DFT results

At the PW91+U level, a two-dimensional crystal of NiBr2 (nickel bromide) (on the lattice of NiCl2) shows a net moment of 0.67 μB per atom.
At the PBEsol level, NaLiW2O4 [C2/m, No. 12] (+4.5% uniaxial strain along [010], other dimensions held) shows a mean distance to the nearest neighbour of 2.127 Å, a shortest distance from W to its first shell of neighbours of 2.090 Å and a longest distance from W to its first shell of neighbours of 2.172 Å.
At the PET-OMAD-S (machine-learned potential) level, HfSi2 (hafnium disilicide) [I4/mmm, No. 139] shows a volume of 15.8 Å³ per atom. Measurements on HfSi2 (Cmcm) find a volume of 16.23 Å³/atom (diffraction).
At the GW (G₀W₀@PBEsol) level, BeCdZnSe3 [P3m1, No. 156] shows a calculated smallest direct gap of 1.993 eV.
According to PBE0@PBE, Ga2PCl [R3m, No. 160] has a calculated smallest direct gap of 3.104 eV.
At the r2SCAN level, Sn4Si4C5Ge3 [Pm, No. 6] shows a volume of 17.0 Å³ per atom.
At the optB86b-vdW level, CrFeAlSb [P2_1, No. 4] (remark: doubtful: the average over energy may be far from the value at the Fermi level itself, and can even change the other way) shows a density of states within about 0.2 eV of the Fermi level of 0.679 states/eV per atom and a spin polarisation near the Fermi level of -21.22 %.
At the PET-MAD-S 1.6 (machine-learned potential) level, VWCN [Pmn2_1, No. 31] shows a volume of 9.6 Å³ per atom.
According to r2SCAN, HfTiZr2O8 [I-42m, No. 121] (+0.75% uniaxial strain along [001]) has a mean transverse strain of -0.129 %.
According to HSE06@PBE, Ba2ZnS3 [Pnma, No. 62] (-1% biaxial strain in the (001) plane) has a calculated smallest direct gap of 3.013 eV. In experiments on unstrained Ba2ZnS3 (Pnma), the band gap is 3.18 eV (powder, optical absorption spectrum).
At the AM05 level, RbO4I [F-43m, No. 216] shows a bulk modulus of 9 GPa.
At the PBE level, ZnCuO2 [P4/mmm] shows a density of 6.413 g/cm³, a mean distance to the nearest neighbour of 2.022 Å, a lattice constant a of 3.802 Å, a lattice constant c of 2.882 Å and a mean distance from the Zn site to its 8 nearest neighbours of 2.386 Å.
According to mBJ, Li2ScBiS4 [C2/m, No. 12] has a calculated band gap of 2.01 eV.
At the rSCAN level, Ta3TiB4 [Pm-3m] shows a density of states within about 0.2 eV of the Fermi level of 0.210 states/eV per atom.
According to PBE, AlGaZnO4 [R3m, No. 160] has a lowest optical phonon at the zone centre (negative if imaginary) of 101.3 cm⁻¹.
At the r2SCAN level, Pb3Ge7C2 [Cm, No. 8] shows a density of states within about 0.4 eV of the Fermi level of 0.316 states/eV per atom.
According to revPBE, Ag5In3Sb4 [Pmm2, No. 25] has a density of states within about 0.4 eV of the Fermi level of 0.368 states/eV per atom.
According to HSE03, marcasite-type OsP2 [Pnnm] has a calculated smallest direct gap of 1.742 eV.
At the PET-OMat-S (machine-learned potential) level, NaLuS2 (sodium lutetium sulfide) [R-3m, No. 166] (+2.4% shear strain between [1-100] and [11-20]) shows an energy relative to the unstrained cell of 1.575 meV/atom and a shear stress of 0.974 GPa.
According to LDA, CsCuSe2 [Cmcm] has a lowest optical phonon at the zone centre (negative if imaginary) of -31.06 cm⁻¹.
According to LDA, Zn3SiO5 [P4/nmm, No. 129] (+1% biaxial strain in the (001) plane) (remark: doubtful) has a hole mass (harmonic mean over directions) of 1.423 m_e.
According to LDA, LiTiC2O6 [R32, No. 155] has a density of states within about 0.2 eV of the Fermi level of 0.329 states/eV per atom, a spin polarisation near the Fermi level of 99.95 % and a largest spin moment on one atom of 0.845 μB.
According to revTPSS, In2GaAlSb4 [P-4m2, No. 115] (remark: doubtful: it includes the strain energy of another functional's geometry) has an energy of formation of -0.05 eV per atom.
According to PBEsol+SOC, Ag2Te (silver telluride) [Fm-3m, No. 225] (on the lattice of K2Te) has a calculated band gap of 0.00 eV. Measurements on unstrained Ag2Te (P21/c) find a band gap of 0.02 eV.
According to PBE+U, Ba3LaCrO6 [R-3c] has a largest spin moment on one atom of 2.930 μB.
According to LDA, In3Sc2AlN6 [P31m, No. 157] has an energy of formation of -1.01 eV per atom.
According to LDA, VPtTe4 [C2/m, No. 12] has a net moment of 0.22 μB per atom.
At the PBE+D3(BJ) level, InSbSTe2 [R3m, No. 160] shows a lowest optical phonon at the zone centre (negative if imaginary) of 44.75 cm⁻¹.
According to PBE, a two-dimensional crystal of ordered Bi2Se0.5Te2.5 has a mean electron mass of 0.10 electron masses.
According to r2SCAN+rVV10, Cs2Pb2Cl3I3 [P-4m2] (at 6 GPa) has a calculated band gap of 1.34 eV.
At the PBE level, WMoAl10 [P312] (+2% biaxial strain in the (10-10) plane) shows a lattice constant c of 9.063 Å, a density of 4.771 g/cm³, a mean distance to the nearest neighbour of 2.790 Å, a shortest distance from Mo to its first shell of neighbours of 2.787 Å, a longest distance from Mo to its first shell of neighbours of 2.876 Å and a strain normal to the (10-10) plane of -0.955 %.
According to PBEsol, face-centered cubic palladium has an elastic constant C44 of 84.07 GPa. In the lab, Pd (Fm-3m) shows a C44 of 71.73 GPa (cubic, single crystal, 300 K).